{"compound": "orthorhombic Cu2GeSe3", "space_group": "Imm2", "system": "under biaxial strain of -0.5% in the (001) plane", "method": "PET-MAD-S 1.6 (machine-learned potential)", "V/N [Å³/atom]": 21.5, "experiment": "unstrained Cu2GeSe3 (Cc): volume 21.48 Å³/atom (293 K, diffraction)"}
{"compound": "Ti3Ni2Ga", "space_group": "P4/mmm", "method": "r2SCAN", "V/N [Å³/atom]": 14.1}
{"compound": "PtRh", "space_group": "P-6m2", "method": "AM05", "V/N [Å³/atom]": 14.2}
{"compound": "AuRhS2", "space_group": "R-3m", "method": "PBEsol", "V/N [Å³/atom]": 18.5}
{"compound": "D022 NbAl3", "method": "LDA", "V/N [Å³/atom]": 15.4}
{"compound": "Ca2BiBr", "space_group": "R-3m", "method": "PET-OMat-S (machine-learned potential)", "V/N [Å³/atom]": 33.8}
{"compound": "Sr3Ca3SiS8", "space_group": "R-3m", "method": "r²SCAN+rVV10", "V/N [Å³/atom]": 25.3}
{"compound": "Li2AuI", "space_group": "Fm-3m", "method": "rSCAN", "V/N [Å³/atom]": 22.2}
{"compound": "Nb4AgPd", "space_group": "Cmmm", "method": "r2SCAN", "V/N [Å³/atom]": 17.1}
{"compound": "Ca3GeO", "space_group": "Imma", "method": "HISS", "V/N [Å³/atom]": 20.9, "experiment": "Ca3GeO (Pm-3m): volume 21.14 Å³/atom (diffraction)"}
{"compound": "V4NiPd", "space_group": "Cmmm", "system": "under biaxial strain of -3% in the (001) plane", "method": "SevenNet-l3i5 (machine-learned potential)", "V/N [Å³/atom]": 13.1}
{"compound": "ScGa3Al4N8", "space_group": "P3m1", "method": "r2SCAN", "V/N [Å³/atom]": 11.3}
{"compound": "AlGa5Te6", "space_group": "Cm", "method": "rVV10", "V/N [Å³/atom]": 31.4}
{"compound": "NiSi2", "space_group": "Cmce", "method": "GFN1-xTB (tight binding)", "V/N [Å³/atom]": 14.8, "experiment": "NiSi2 (Fm-3m): volume 13.17 Å³/atom (diffraction)"}
{"compound": "L12-ordered Au3Cu", "method": "HISS", "V/N [Å³/atom]": 16.2, "experiment": "volume 15.58 Å³/atom (diffraction)"}
{"compound": "LaAlSe2", "space_group": "P2_1/m", "method": "r2SCAN", "V/N [Å³/atom]": 24.5}
{"compound": "Cd2ZnF6", "space_group": "P-3m1", "method": "mBEEF", "V/N [Å³/atom]": 11.9}
{"compound": "CdCN2", "space_group": "R-3m", "method": "PBEsol", "V/N [Å³/atom]": 13.1, "experiment": "volume 13.10 Å³/atom (diffraction)"}
{"compound": "CaCd2Sb2", "space_group": "P-3m1", "system": "at 4 GPa", "method": "PBEsol", "V/N [Å³/atom]": 25.8, "experiment": "CaCd2Sb2 (P-3m1) at ambient pressure: volume 28.44 Å³/atom (diffraction)"}
{"compound": "MgCu2-type BaPt2", "method": "PET-OMAD-S (machine-learned potential)", "V/N [Å³/atom]": 20.6}
{"compound": "MgTlBiCl6", "space_group": "P312", "system": "under biaxial strain of +2.4% in the (11-20) plane", "method": "HSE06", "V/N [Å³/atom]": 32.9}
{"compound": "Ba2TiSnO6", "space_group": "Fm-3m", "system": "at 1.5 GPa", "method": "CAM-B3LYP", "V/N [Å³/atom]": 13.3}
{"compound": "ZnZr3Ti2", "space_group": "P4/mmm", "method": "PBEsol", "V/N [Å³/atom]": 19.0}
{"compound": "ordered Mg0.5Cd0.5Te", "space_group": "Amm2", "method": "r2SCAN", "V/N [Å³/atom]": 35.0}
{"compound": "delafossite ScCuO2", "space_group": "R-3m", "system": "-2.4% uniaxial strain along [0001]", "method": "r2SCAN", "V/N [Å³/atom]": 12.7, "experiment": "unstrained ScCuO2 (R-3m): volume 12.75 Å³/atom (diffraction)"}
{"compound": "Zr3SSe5", "space_group": "P3m1", "system": "under biaxial strain of +2% in the (0001) plane", "method": "rVV10", "V/N [Å³/atom]": 26.3}
{"compound": "SnPt3S6Se2", "space_group": "P3m1", "method": "GFN1-xTB (tight binding)", "remark": "doubtful: it relaxed to a cell whose proportions differ from the given one's by over 8%", "V/N [Å³/atom]": 17.0}
{"compound": "SrLa2YRu", "space_group": "P4/mmm", "method": "MACE-MPA-0 (machine-learned potential)", "V/N [Å³/atom]": 35.9}
{"compound": "YNi4Ge", "space_group": "Cmmm", "method": "AM05", "V/N [Å³/atom]": 13.5}
{"compound": "Hf2V3Co", "space_group": "R-3m", "system": "+2% uniaxial strain along [11-20]", "method": "PBEsol", "V/N [Å³/atom]": 15.2}
{"compound": "B4PAs2Sb", "space_group": "Pmm2", "method": "MS1", "V/N [Å³/atom]": 14.2}
{"compound": "TlGaSSe", "space_group": "P6_3mc", "system": "under biaxial strain of +1.2% in the (0001) plane", "method": "rVV10", "V/N [Å³/atom]": 27.5}